Compound & Symmetry & System & expt. & Method & Remark & Result \\
\hline
In$_4$NPAs$_2$ & R3m & -1% uniaxial strain along [1-100] & - & HSE06 hybrid DFT & - & calculated E$_{gap}$ 0.0 eV \\
MnGa4 & Im-3m & +2% biaxial strain in the (001) plane, other dimensions held & unstrained MnGa4 (cubic PtHg4 type, Im-3m): ordered moment = 0.8 μB (for Mn, 1.5 K, neutron powder diffraction) & HISS & - & density of states within about 0.4 eV of the Fermi energy 0.291 states/eV per atom; largest on-site spin moment 3.523 μB; E$_{strained}$ − E$_{unstrained}$ 5.882 meV/atom; average in-plane normal stress (+ tensile, − compressive) 2.504 GPa \\
Li3ClIBr & Cc & - & - & r2SCAN+SOC & - & conduction-band effective mass 0.42 mₑ \\
Ta$_2$Pb$_2$CGe$_3$ & Pmm2 & - & - & MS2 & doubtful: it includes the strain energy of another functional's geometry & enthalpy of formation 0.7 eV/atom \\
Co-Rh-Pt compound CoRh$_2$Pt & I$\bar{4}$m2 & - & - & DFT-LDA & - & magnetic moment 0.5 Bohr magnetons per atom \\
GaAl$_2$Sb$_3$ (gallium aluminum antimonide) & P3m1 & at 2 GPa & - & DFT (PBEsol) & - & calculated E$_{gap}$ 0.6 eV \\
Sb2GaN2As & P3m1 & - & - & DFT-LDA & without LO-TO splitting & maximum zone-center phonon frequency (no LO-TO splitting) 529 cm^-1 \\
ZrRu$_6$Si$_4$ (zirconium ruthenium silicide) & P$\bar{6}$m2 & - & - & DFT (PBEsol) & - & B$_0$ 248 GPa \\
InGa$_3$P$_2$Sb$_2$ & P3m1 & +3% biaxial strain in the (0001) plane, other dimensions held & - & DFT (PBEsol) & without LO-TO splitting & maximum zone-center phonon frequency (no LO-TO splitting) 324 cm^-1 \\
BeZnSe$_2$ (beryllium zinc selenide) & Pna2$_1$ & - & - & DFT (PBEsol) & - & direction-averaged optical dielectric constant 6.683; directionally averaged long-wavelength refractive index 2.585 \\
ScAlN2 & R3m & at 6 GPa & - & TPSS & - & calculated E$_{gap}$ 3.0 eV \\
Ta-V compound Ta$_5$V & Cmmm & +1.5% biaxial strain in the (010) plane & - & HSE06 hybrid DFT & - & volume 18 Å^3/atom \\